Computed values

r2SCAN run on stannite Cu2CdSnTe4 finished: volume = 30.3 Å^3/atom
PBEsol run on wurtzite ZnO [P63mc] finished: volume = 11.8 Å^3/atom; vs measured: volume 11.80 Å³/atom (diffraction)
PET-OMAD-S (machine-learned potential) run on TlBiSe2 [R-3m], -2.4% biaxial strain in the (0001) plane finished: volume = 28.1 Å^3/atom
PET-MAD-S 1.6 (machine-learned potential) run on Hf3Zr4C2N5 [I4mm], (001) plane strained biaxially by -0.8% finished: volume = 12.0 Å^3/atom
PW91 run on InScO3 [P6_3/mmc] finished: volume = 13.3 Å^3/atom
GFN1-xTB (tight binding) run on dhcp copper finished: volume = 14.0 Å^3/atom; vs measured: Cu (Fm-3m): volume 11.81 Å³/atom (diffraction)
r2SCAN run on GeBi2S2Te2 [Cm], under 4 GPa finished: volume = 28.0 Å^3/atom
PBE run on YScGaN3 [P3m1], +1.5% biaxial strain in the (0001) plane finished: volume = 12.3 Å^3/atom
SevenNet-l3i5 (machine-learned potential) run on Al2PAs [R3m], -1% biaxial strain in the (0001) plane finished: volume = 21.7 Å^3/atom
CHGNet 0.3.0 (machine-learned potential) run on Hf3VO8 [Cmmm] finished: volume = 10.7 Å^3/atom
LDA run on Li2PdSb [F-43m] finished: volume = 15.2 Å^3/atom
r2SCAN run on Sn4GeSi7 [Cm] finished: volume = 24.9 Å^3/atom
PET-OMat-S (machine-learned potential) run on Ni2AgCu [Fm-3m] finished: volume = 12.8 Å^3/atom
r2SCAN+SOC run on Pt2CuAl6 [I4/mmm], (001) plane strained biaxially by +0.75% finished: volume = 16.8 Å^3/atom
AM05 run on KLaTi2O6 [Fm-3m] finished: volume = 11.8 Å^3/atom
PBEsol run on TaCu [R-3m], +2.25% biaxial strain in the (0001) plane finished: volume = 15.5 Å^3/atom
r2SCAN run on ordered Mg0.5Hg0.5Te [R3m] finished: volume = 34.6 Å^3/atom
TPSS run on wurtzite beryllium oxide finished: volume = 7.0 Å^3/atom; vs measured: volume 6.90 Å³/atom (diffraction)
PBEsol run on NbMoO5 [Amm2], (001) plane strained biaxially by -2.4% finished: volume = 13.0 Å^3/atom
PET-OMat-S (machine-learned potential) run on Ca2TiMoO6 [Fm-3m] finished: volume = 12.3 Å^3/atom
PET-MAD-S 1.6 (machine-learned potential) run on In2GaP2As [P3m1] finished: volume = 24.8 Å^3/atom
PBE run on L10 NiZn finished: volume = 12.1 Å^3/atom; vs measured: volume 12.19 Å³/atom (diffraction)
PBE run on ordered CoGa0.5Al0.5 [P4/mmm], (100) plane strained biaxially by -0.8% finished: volume = 11.7 Å^3/atom
r2SCAN run on WRuN [P4/nmm], -1.2% uniaxial strain along [100] finished: volume = 11.4 Å^3/atom